Cu2Cr6B4O17 (Cm); PBE+U; formation energy: -2.30 eV per atom
Ga₂GeSiO₇ (Cm, No. 8); PW91 (remark: doubtful: it includes the strain energy of another functional's geometry); formation energy: -1.96 eV per atom
Ge₂ZrSiO₆ (Amm2, No. 38); r2SCAN; formation energy: -2.32 eV per atom
PbSi₃C₂Ge₂ (P3m1, No. 156); r2SCAN (remark: doubtful: it includes the strain energy of another functional's geometry); formation energy: 0.23 eV per atom
Pd2Pt2GeSi (P-6m2); PET-OMat-S (machine-learned potential); formation energy: -0.36 eV per atom
Ag2TaAsO6 (R-3); LDA (remark: doubtful: it includes the strain energy of another functional's geometry); formation energy: -1.68 eV per atom
GeBi4Te7 (P-3m1); rev-vdW-DF2; formation energy: -0.21 eV per atom [experimental value: formation enthalpy -231.7 kJ/mol (powder, 298 K, EMF of concentration cells)]
InBNP (P6̄m2, No. 187); MACE-MPA-0 (machine-learned potential) (remark: doubtful: it includes the strain energy of another functional's geometry); formation energy: 0.33 eV per atom